1. Ta2Pd [No. 69]: PBEsol (remark: without LO-TO splitting) maximum zone-center phonon frequency (no LO-TO splitting) 176 1/cm
2. Zn4As2IBr [No. 82], +1.6% biaxial strain in the (100) plane, other dimensions held: PBEsol+D3(BJ) calculated E_g 1.06 eV
3. Rb3LuBr5Cl [No. 1]: r²SCAN+D4 (remark: doubtful: it includes the strain energy of another functional's geometry) formation energy from the elements -2.25 eV/atom
4. EuGe2-type BaSi2: r2SCAN (remark: without LO-TO splitting) maximum zone-center phonon frequency (no LO-TO splitting) 402 1/cm; vs experimental value: BaSi2 (orthorhombic, Pnma): highest zone-centre phonon = 486 cm⁻¹ (film, Raman microscopy)
5. PbMgSnSe3 [No. 44]: revTPSS CBM effective mass 0.19 m_0
6. Ta2C [No. 162]: HISS calculated E_g 0.00 eV; vs experimental value: Ta2C (hexagonal): band gap = 0 eV (metallic, no gap)
7. LaPd4Cu [No. 65]: r²SCAN-L (remark: doubtful: it includes the strain energy of another functional's geometry) formation energy from the elements -0.58 eV/atom
8. Li2MgZnAs2 [P-4m2], 1 + 1 superlattice: LDA volume per atom 17.6 Å3/atom
9. KNaTiF6 [No. 149], +1% biaxial strain in the (10-10) plane: G0W0+BSE E_b (lowest direct exciton) 4.266 eV, lowest dipole-allowed exciton energy 6.759 eV, BSE refractive index at 589 nm 1.425
10. ordered Mo0.75W0.25O3 [No. 8]: HSE06 calculated minimum vertical band gap 2.389 eV
11. K4BaSnSe2Te2 [No. 6]: PBEsol+D3(BJ) (remark: doubtful: it includes the strain energy of another functional's geometry) formation energy from the elements -0.95 eV/atom
12. InGa2BSb4 [R3m]: HSE06 DOS within ~0.2 eV of E_F 0.038 states/eV per atom